Formula	Space group	System	Theory	Remark	Calculated band gap [eV]	observed
C1 Sn1 Ta1 Zr1	P3m1	-	r²SCAN	-	0.00	-
CsK2AsO4	I-42m	+1% uniaxial strain along [110], other dimensions held	HSE	-	5.16	-
fergusonite LuNbO4	C2/c	on the lattice of DyNbO4	GGA-PBEsol	-	3.55	-
Au3 Ga1 Te4	I-42m	-	r²SCAN+D3(BJ)-ATM	-	0.00	-
cotunnite HfO2	Pnma	-1% uniaxial strain along [010]	HSE	-	4.81	unstrained HfO2 (amorphous): band gap = 5.7 eV (electron energy loss spectroscopy)
2H-niobium(IV) selenide	P63/mmc	uniaxially strained by +2% along [11-20]	HSE06+D3(BJ)	-	0.00	unstrained NbSe2 (2H, P63/mmc): band gap = 0 eV (a metal, no gap)
As1 La4 P1 Te2	Pmm2	-3% (001) biaxial strain	r²SCAN	-	0.00	-
S2 Se4 Ta2 W1	P3m1	-	HSE06+D3(BJ)	-	0.00	-
As2S3	P-1	+1.5% uniaxial strain along [010], other dimensions held	sX-LDA	-	2.39	unstrained As2S3 (amorphous): optical gap = 2.4 eV (298 K, Tauc gap, approximate, optical absorption)
perovskite SrVO3	-	[110]–[001] shear strain: +2.25%	HSE	doubtful	0.25	-
Ag3AuHg2O8	P-1	+2% uniaxial strain along [100]	HSE	-	1.99	-
C10H10F4N2Pt	C2/m	-	GW (G0W0@HSE06)	-	3.44	-
Co1 Mg2 Zn3	R-3m	[11-20]–[1-100] shear strain: +1.2%	r²SCAN	-	0.00	-
Ni4 Pt3 Ru1	Pmm2	-	HSE	-	0.00	-
hafnium(IV) selenide (HfSe2)	R-3m	-	vdW-DF3-opt2	-	0.23	HfSe2 (P-3m1): band gap = 1.24 eV (300 K, transmittance and thermoreflectance)
S4 Te2 Ti3	P-3m1	-2.25% (0001) biaxial strain	HSE06+D3(BJ)	-	0.00	-